First-principles data

At the MACE-MPA-0 (machine-learned potential) level, monoclinic Rb$_2$V$_2$Br$_3$Cl$_3$ (space group Pm, monoclinic) (remark: not the ground state) shows a volume of 29.6 Å³ per atom.

According to HSE, tetragonal CuGa$_3$Sb$_2$Te$_2$ (space group P-4m2, tetragonal) has a calculated smallest direct gap of 0.692 eV.

Experimentally, CdAg (Pm-3m) has a volume of 18.46 Å³/atom (diffraction). According to r2SCAN+D3(BJ)-ATM+SOC, rhombohedral intermetallic CdAg (space group R-3m, rhombohedral) has a volume of 18.5 Å³ per atom.

According to PET-OMat-S (machine-learned potential), L12 PtPd$_3$ ((001)-plane biaxial strain: -2%) has a volume of 15.2 Å³ per atom.

As measured, Ca (Fm-3m) has a bulk modulus of 17.4 GPa (isothermal, piston-cylinder compression). According to DFT-LDA, hcp Ca (space group P6$_3$/mmc, hexagonal) has a bulk modulus of 20 GPa.

At the HSE level, tetragonal MgAg$_2$SnTe$_4$ (magnesium silver tin telluride) (space group I-4, tetragonal) ([100] axis strained uniaxially by +2.4%) shows a calculated smallest direct gap of 1.102 eV, an energy relative to the unstrained cell of 1.429 meV/atom and a uniaxial stress, positive in tension of 0.581 GPa.

At the GGA-PBEsol level, rhombohedral In$_3$Ga$_2$P$_2$Sb$_3$ (space group R3m, rhombohedral) shows a bulk modulus of 50 GPa.

According to HSE12s+SOC, tetragonal intermetallic Y$_3$Au$_2$Ga (space group P4/mmm, tetragonal) has a calculated band gap of 0.00 eV.

According to revTPSS, trigonal Pb$_3$S$_2$Se (space group P-3m1, trigonal) has a volume of 27.5 Å³ per atom.

At the BEEF-vdW level, rhombohedral intermetallic SrPtAuZn (space group R3m, rhombohedral) (cell parameters taken from SrPtCuZn) shows a density of states within about 0.2 eV of the Fermi level of 0.278 states/eV per atom.

At the HSE06+D3(BJ) level, rhombohedral intermetallic Eu$_2$CuZn (space group R3m, rhombohedral) shows a net magnetic moment of 3.76 μB per atom.

As measured, unstrained SiC (hexagonal, P63mc) has a static permittivity of 10.32 (300 K). According to GGA-PBEsol, 8H-SiC (space group P6$_3$mc, hexagonal) ([1-100] axis strained uniaxially by -3%) has a static dielectric constant of 10.5.

At the PET-OMat-S (machine-learned potential) level, cubic intermetallic NbRhPb (space group F-43m, cubic) shows a formation energy of -0.12 eV per atom.

At the r²SCAN level, Al3P2As (space group P3m1) (+1.5% uniaxial strain along [1-100]) (remark: without LO-TO splitting) shows a highest zone-center phonon frequency of 442 cm⁻¹.

At the HSE level, In2GaBSbP3 (space group Pmm2) shows a volume of 22.2 Å³ per atom.

According to r²SCAN, tetragonal CuIn$_2$AsSe$_2$ (space group I-4m2, tetragonal) (remark: without LO-TO splitting) has a highest zone-center phonon frequency of 221 cm⁻¹.

According to SevenNet-0 (machine-learned potential), RbGeSbI6 (space group P312) has a shear modulus (Hill average) of 2.85 GPa, a Young's modulus (Hill average) of 7.52 GPa, an elastic constant C11 of 13.28 GPa, an elastic constant C12 of 5.35 GPa, an elastic constant C13 of 5.70 GPa and an elastic constant C33 of 6.68 GPa.

When W (Im-3m) is measured, the product of resistivity and mean free path is 10.1 10⁻¹⁶ Ω m² (film, by Fuchs' model, Fuchs-Sondheimer fit of resistivity against thickness). When unstrained W (Im-3m) is measured, the plasma energy is 6.4 eV, the plasma energy is 7 eV (infrared surface-wave interferometry) and the plasma energy is 6.2 eV (295 K, Drude fit). At the GGA-PBEsol level, W ([111] axis strained uniaxially by +1%) shows a density of states within about 0.2 eV of the Fermi level of 0.462 states/eV per atom, a mean Fermi velocity of 8.194 10⁵ m/s, a Drude plasma energy (mean over directions) of 7.759 eV, a Drude plasma energy (in the basal plane) of 7.779 eV, a Drude plasma energy (along c) of 7.719 eV and a resistivity times mean free path, ρλ (mean over directions) of 7.934 10⁻¹⁶ Ω m².

When GaSe (P63/mmc) is measured, the volume is 24.13 Å³/atom (diffraction). At the DFT-LDA level, cubic GaSe (gallium selenide) (space group Fm-3m, cubic) shows a volume of 19.5 Å³ per atom.

According to r²SCAN, rhombohedral Cd$_3$ZnS$_3$Te (space group R3m, rhombohedral) has a lowest optical phonon at the zone centre (negative if imaginary) of 47.76 cm⁻¹.

At the GFN1-xTB (tight binding) level, monoclinic AlB$_5$P$_5$As (space group Pm, monoclinic) shows a volume of 13.6 Å³ per atom.

At the HSE level, monoclinic intermetallic Hf$_5$InPt$_4$ (space group C2/m, monoclinic) shows a calculated band gap of 0.00 eV.

At the r²SCAN level, hexagonal intermetallic AuIn (space group P6$_3$/mmc, hexagonal) shows a density of 11.57 g/cm³, a mean distance to the nearest neighbour of 2.832 Å, a lattice constant a of 4.282 Å, a lattice constant c of 5.636 Å and a mean distance from the In site to its 6 nearest neighbours of 2.845 Å.

At the r²SCAN level, orthorhombic K$_2$VBr$_3$F (space group Immm, orthorhombic) (remark: not the ground state) shows a largest spin moment on one atom of 2.387 μB.

At the r2SCAN+D4 level, AgInGa4Te3SSe4 (space group Cm) (remark: doubtful) shows a hole mass (harmonic mean over directions) of 0.637 m_e.

At the r²SCAN level, Nb4V2CN (space group P-3m1) shows a net magnetic moment of 0.48 μB per atom.

At the DFT-LDA level, rhombohedral YAuO$_2$ (yttrium gold oxide) (space group R-3m, rhombohedral) shows a calculated band gap of 2.52 eV.

According to r²SCAN, monoclinic Rb$_2$NaInI$_4$ (rubidium sodium indium iodide) (space group P2/m, monoclinic) ((100)-plane biaxial strain: +1.5%) has a lowest optical phonon at the zone centre (negative if imaginary) of 22.02 cm⁻¹, a mean electronic relative permittivity of 3.377 and a long-wavelength refractive index (mean over directions) of 1.838.

At the r²SCAN level, monoclinic AgZnInSe$_3$ (silver zinc indium selenide) (space group Cm, monoclinic) (remark: doubtful) shows a hole mass (harmonic mean over directions) of 0.836 m_e.

According to r2SCAN+D3(BJ)-ATM, rhombohedral RbCa$_2$O$_6$At (space group R-3, rhombohedral) has a mean electron effective mass of 0.76 electron masses.

According to vdW-DF2, cubic Li$_4$Ta$_3$NbO$_{12}$ (lithium tantalum niobium oxide) (space group Im-3m, cubic) (remark: doubtful) has a mean electron effective mass of 0.45 electron masses.

At the DFT-LDA level, rhombohedral intermetallic Sc$_2$Co$_3$Ga (space group R-3m, rhombohedral) ([1-100] axis strained uniaxially by +1%) shows a volume of 13.2 Å³ per atom.